## LaAs in P63/mmc, started as NiAs type
GGA-PBEsol results
GH: 33.75 GPa
VRH Young's modulus: 86.57 GPa
ΔE relative to the B1 phase: 218.6 meV atom⁻¹
average vF: 3.389 10⁵ m/s

## TbTe (terbium monotelluride) in P6̄m2
GGA-PBE results
ΔHf: -1.36 eV per atom
expt.: TbTe (Fm-3m): formation enthalpy -340 kJ/mol (powder, 298 K, EMF of concentration cells)

## ordered Si₀.₅Sn₀.₅ in P3m1, -1% biaxial strain in the (0001) plane
SevenNet-l3i5 (machine-learned potential) results
V/N: 27.7 A^3/atom

## AgPAsI in Pmm2
PBEsol+SOC results
density of electronic states g(E) within roughly 0.2 eV on either side of the Fermi level: 0.372 states/eV per atom
average vF: 7.048 10⁵ m/s

## Ruddlesden-Popper MnSr₂O₄, +2.25% shear strain between [100] and [001]
LDA results
remark: doubtful
me*: 0.40 m0

## Zn2SeS in P3m1, +1% uniaxial strain along [11-20]
r2SCAN+D3(BJ)-ATM results
V/N: 21.0 A^3/atom

## CuO in F-43m
SevenNet-l3i5 (machine-learned potential) results
ΔHf: -0.42 eV per atom
expt.: CuO (monoclinic, C2/c): formation enthalpy -157.3 kJ/mol

## IrTaO₄ in P2₁/c
GGA-PBEsol results
mean bond length between the Ir site and its 6 nearest neighbours: 2.044 Å

## SbB₇N₈ in Pmm2
r2SCAN+rVV10 results
density of electronic states g(E) within roughly 0.4 eV on either side of the Fermi level: 0.146 states/eV per atom

## ZnCd₂S₃ in I4̄m2
GGA-PBEsol results
hole conductivity effective mass (directional harmonic mean): 0.302 m0

## Al₅Ga₂P₂As₅ in R3m, -1.5% uniaxial strain along [1-100]
GGA-PBE results
mean ε_trans: 0.361 %

## ZnGeAs₂ (zinc germanium diarsenide) in R3m, +3.6% shear strain between [1-100] and [0001]
GGA-PBE results
remark: doubtful: the k-mesh, or the interpolation on it, may be too coarse
density of electronic states g(E) within roughly 0.2 eV on either side of the Fermi level: 0.156 states/eV per atom
average vF: 4.597 10⁵ m/s

## ZnSe (zinc monoselenide) in F4̄3m, on the lattice of ZnS
HSE06@PBE results
computed Eg: 3.15 eV
expt.: unstrained ZnSe (wurtzite, P63mc): band gap 2.8 eV

## ordered Ba₀.₅Sr₀.₅Hf₀.₅Ti₀.₅O₃ in Pmmm
LDA results
computed Eg: 2.25 eV

## Nb2CN in P4/mmm
GGA-PBEsol results
density of electronic states g(E) within roughly 0.2 eV on either side of the Fermi level: 0.429 states/eV per atom
average vF: 7.977 10⁵ m/s

## HfNbMo2C2 in P3m1
PET-OMat-S (machine-learned potential) results
remark: without LO-TO splitting
highest phonon wavenumber at q = 0 (without LO–TO splitting): 624 cm-1